{"formula": "tetragonal ZnBeSe2", "sg": "I-42d", "xc": "an optimally tuned hybrid (PBE-based)", "tuned percentage of short-range HF exchange [%]": 35.4, "second central moment of the Wannier function used in the tuning procedure [Å²]": 2.78}
{"formula": "hexagonal Pr2Zn6Ge3", "sg": "P-62m", "xc": "DFT (PBE)", "volume per atom [A^3/atom]": 19, "experimental value": "volume 18.90 Å³/atom (diffraction)"}
{"formula": "NiMn3Se4", "sg": "Pmn21", "xc": "DFT (r2SCAN)", "volume per atom [A^3/atom]": 24}
{"formula": "monoclinic Pb4CuO5", "sg": "P2_1/m", "xc": "DFT (r2SCAN)", "volume per atom [A^3/atom]": 21}
{"formula": "rhombohedral V3W2Os3", "sg": "R-3m", "xc": "DFT (r2SCAN)", "mass density [g/cm3]": 15.91, "energy of cohesion [eV/atom]": 6.96, "DOS(EF) [per eV per atom]": 0.75}
{"formula": "orthorhombic PbHfS3", "sg": "Pnma", "xc": "r2SCAN+rVV10", "ΔHf [eV/atom]": -1.4}
{"formula": "orthorhombic Ni2O2(OH)", "sg": "Cmc2_1", "xc": "r2SCAN+U", "total magnetic moment per atom [μ_B/atom]": 0.0}
{"formula": "monoclinic Na2Ni(SO4)F2", "sg": "C2/m", "xc": "DFT (r2SCAN)", "ΔHf [eV/atom]": -2.0}
{"formula": "LuCuTe2", "sg": "P3m1", "xc": "DFT (r2SCAN)", "volume per atom [A^3/atom]": 27}
{"formula": "tetragonal Ta3Si", "sg": "I-4", "case": "spin-restricted", "xc": "DFT (PBE)", "mass density [g/cm3]": 13.91, "energy of cohesion [eV/atom]": 7.66, "DOS(EF) [per eV per atom]": 0.61, "experimental value": "Ta3Si (PTi3 type, P42/n): density 14.11 g/cm³"}
{"formula": "LiV4OF7", "sg": "P4mm", "xc": "r2SCAN+U", "max. atomic moment [μB]": 2.17, "μ_0M_s [T]": 0.00, "ferromagnetic stabilization energy relative to the lowest competing magnetic order [meV per magnetic atom]": -152}
{"formula": "FeO", "sg": "P42/mmc", "xc": "r2SCANh", "calculated Eg^dir [eV]": 1.06, "mass density [g/cm3]": 5.02, "experimental value": "FeO (wüstite, Fm-3m): density 5.7 g/cm³"}
{"formula": "monoclinic Dy3Te2S3", "sg": "C2/m", "xc": "DFT (r2SCAN)", "mass density [g/cm3]": 6.12}
{"formula": "orthorhombic TlSbO4", "sg": "Cmmm", "xc": "r2SCAN+rVV10", "ΔHf [eV/atom]": -1.3}
{"formula": "orthorhombic Sc3B2N4", "sg": "Immm", "xc": "DFT (r2SCAN)", "mass density [g/cm3]": 3.93, "energy above the lowest-energy combination of other phases [meV per atom]": 249, "energy of cohesion [eV/atom]": 6.40, "DOS(EF) [per eV per atom]": 0.11}
{"formula": "KCrSe2", "sg": "R-3m", "xc": "hybrid DFT (HSE06)", "calculated energy band gap [eV]": 1.6}
{"formula": "rhombohedral Ba2Sr(PO4)2", "sg": "R3m", "xc": "r2SCAN+rVV10", "volume per atom [A^3/atom]": 14}
{"formula": "tetragonal KIr4SiAs2", "sg": "P4/mmm", "case": "spin-restricted", "xc": "DFT (r2SCAN)", "calculated energy band gap [eV]": 0.0}
{"formula": "Bi2CdO6", "sg": "P-31m", "xc": "r2SCAN+rVV10", "G [GPa]": 41, "Young's modulus E [GPa]": 110}
{"formula": "HgSiO2", "sg": "P6/mmm", "xc": "DFT (r2SCAN)", "calculated energy band gap [eV]": 0.0}
{"formula": "BaLaCuSe3", "sg": "Cmcm", "xc": "DFT (r2SCAN)", "mass density [g/cm3]": 5.67, "energy above the lowest-energy combination of other phases [meV per atom]": -48, "energy of cohesion [eV/atom]": 4.78}
{"formula": "hexagonal Ba2Mn2Sb2O", "sg": "P6_3/mmc", "xc": "DFT (PBE)", "mass density [g/cm3]": 5.59, "energy above the lowest-energy combination of other phases [meV per atom]": 40, "energy of cohesion [eV/atom]": 3.89}
{"formula": "rhombohedral Tm3YC2O2", "sg": "R3m", "xc": "DFT (r2SCAN)", "volume per atom [A^3/atom]": 15}
{"formula": "cubic Sr2CdPb", "sg": "Fm-3m", "xc": "DFT (r2SCAN)", "calculated energy band gap [eV]": 0.0}
{"formula": "monoclinic ThZr2O6", "sg": "C2/c", "xc": "DD-r2SCANH with spin-orbit coupling", "offset of the lowest direct gap above the band gap computed with DD-r²SCANH [eV]": 0.20}
{"formula": "tetragonal LiOH", "sg": "P4mm", "xc": "hybrid DFT (HSE06)", "calculated energy band gap [eV]": 4.9}
{"formula": "CdI2-type GeI2", "sg": "P-3m1", "xc": "r2SCAN+rVV10", "ΔHf [eV/atom]": -0.3, "experimental value": "formation enthalpy -88.002 kJ/mol, or -0.30403 eV/atom (298 K)"}
{"formula": "tetragonal MoN2H2", "sg": "I-42d", "xc": "DFT (r2SCAN)", "ΔHf [eV/atom]": 0.0}
{"formula": "dolomite-type MgCd(CO3)2", "xc": "r2SCANh", "ΔHf [eV/atom]": -1.9}
{"formula": "VMnB4", "sg": "P-6m2", "xc": "DFT (r2SCAN)", "G [GPa]": 167.4, "Young's modulus E [GPa]": 408}
{"formula": "monoclinic KSi2As3", "sg": "C2/m", "xc": "DFT (r2SCAN)", "volume per atom [A^3/atom]": 27}
{"formula": "Cs2AgCuF6", "sg": "I4/mmm", "xc": "DFT (r2SCAN)", "calculated Eg^dir [eV]": 0.67}